Simulation summary

At the PBEsol+D3(BJ) level, InHF2 (space group P4/mmm) (-1.6% biaxial strain in the (001) plane) shows a theoretical electronic band gap of 1.0 eV.
At the PET-OMat-S (machine-learned potential) level, BiSb (space group R3m) (+4.5% biaxial strain in the (11-20) plane, other dimensions held) (remark: without LO-TO splitting) shows a maximum zone-center phonon frequency (no LO-TO splitting) of 110 1/cm.
When CdSe (F-43m) is measured, the Young's modulus is 53 GPa (film, on GaSb (211)B substrate, nanoindentation). When CdSe (P63mc) is measured, the shear modulus is 15.3 GPa. According to MACE-MPA-0 (machine-learned potential), zinc-blende CdSe (space group #216) has a Voigt–Reuss–Hill shear modulus of 12.49 GPa, a VRH Young's modulus of 33.83 GPa, a c11 of 47.66 GPa, a c12 of 34.29 GPa and a c44 of 18.96 GPa.
According to MS2, the tungsten chromium oxide W2CrO9 (space group #123) (fixed W2MoO9 cell) has a mean density of states in a window of roughly ±0.4 eV centred on E_F of 0.434 states/eV per atom and a maximum atom-resolved spin moment of 1.577 μ_B.
According to DFT-PBE, the hafnium titanium zirconium sulfide HfTiZr2S8 (space group #21) has a formation energy per atom of -1.4 eV atom⁻¹.
Experiment gives unstrained SiC (α, P63mc) an electron mass of 0.6 m_e (averaged effective mass). At the GFN1-xTB (tight binding) level, 24R-SiC (ε_biax = -0.5% in the (0001) plane) shows an effective mass of electrons of 0.59 m₀.
Experiment gives BN (hexagonal (h-BN), P63/mmc) a smallest direct gap of 6.45 eV (film, doped, 300 K, photocurrent excitation spectroscopy). According to DFT-HSE06, wurtzite BN has a theoretical minimum direct band gap of 9.971 eV.
At the DFT-PBEsol level, the scandium gallium nitride ScGa3N4 (space group #221) (ε_biax = +1.5% in the (110) plane) (remark: doubtful) shows a min. optical phonon freq. at Γ (imag. as negative) of 61.38 1/cm.